We ran r2SCAN+U on MnCoO2 (space group I-42d) and found that its mean atomic volume is 12.5 Å³ per atom.
When Ru2MgTb3 (space group P4/mmm) is calculated with r²SCAN, the mean atomic volume is 22.6 Å³ per atom.
When Au7Ag2K3Se6 (space group C2/m) is calculated with HSE06, the mean atomic volume is 32.2 Å³ per atom.
When Ni2LaH6 (space group P6/mmm) is calculated with r²SCAN, the mean atomic volume is 8.4 Å³ per atom.
We ran r²SCAN on Cu2Ir3Sr (space group P6/mmm) and found that its mean atomic volume is 16.8 Å³ per atom.
We ran r²SCAN on U2GeO2 (space group P-3m1) and found that its mean atomic volume is 18.4 Å³ per atom.
In the lab, NaFeO2 (Pna21) shows a volume of 13.60 Å³/atom (diffraction). When NaFeO2 (space group Pna21) is calculated with r2SCANh, the mean atomic volume is 13.4 Å³ per atom.
When Pt2CsTe3 (space group R-3m) is calculated with r2SCAN+rVV10, the mean atomic volume is 32.5 Å³ per atom.
When FeMnF5 (space group P321) is calculated with r2SCAN+U, the mean atomic volume is 17.5 Å³ per atom.
When Bi3TlMg4 (space group P4/mmm) is calculated with r²SCAN, the mean atomic volume is 31.2 Å³ per atom.
When HgLi2O2 (space group R-3) is calculated with r²SCAN, the mean atomic volume is 13.3 Å³ per atom.
We ran r²SCAN on AlVTi3SiC2 (space group P3m1) and found that its mean atomic volume is 12.8 Å³ per atom.
Experimentally, CsBO2 (R-3c) has a volume of 18.71 Å³/atom (diffraction). When CsBO2 (space group Fd-3m) is calculated with HSE06, the mean atomic volume is 11.7 Å³ per atom.
We ran r2SCAN+rVV10 on PaRbSe3 (space group I4/mcm) and found that its mean atomic volume is 32.1 Å³ per atom.
We ran r2SCAN+rVV10 on Hg4CsCl5 (space group Immm) and found that its mean atomic volume is 31.2 Å³ per atom.
When Sr2CrOsO6 (space group R-3) is calculated with r²SCAN, the mean atomic volume is 11.9 Å³ per atom.
We ran r2SCAN+D4 on YBr (space group C2/m) and found that its mean atomic volume is 29.0 Å³ per atom.
We ran r2SCAN+rVV10 on Fe4Cs6O7Te2 (space group P-3m1) and found that its mean atomic volume is 23.8 Å³ per atom.
We ran r2SCAN+rVV10 on CuCrZrSe4 (space group P4122) and found that its mean atomic volume is 21.6 Å³ per atom.
When SnFeYH (space group P4/nmm) is calculated with r²SCAN, the mean atomic volume is 16.6 Å³ per atom.
When In2Pt4Os4P (space group P4/mmm) is calculated with r²SCAN, the mean atomic volume is 15.6 Å³ per atom.
We ran r²SCAN on Zn2EuSb2 (space group P-3m1) and found that its mean atomic volume is 26.4 Å³ per atom.
When Fe3OCl5 (space group Cm) is calculated with r2SCAN+rVV10, the mean atomic volume is 19.8 Å³ per atom.
We ran r²SCAN on GaZnPr (space group P-6m2) and found that its mean atomic volume is 22.1 Å³ per atom.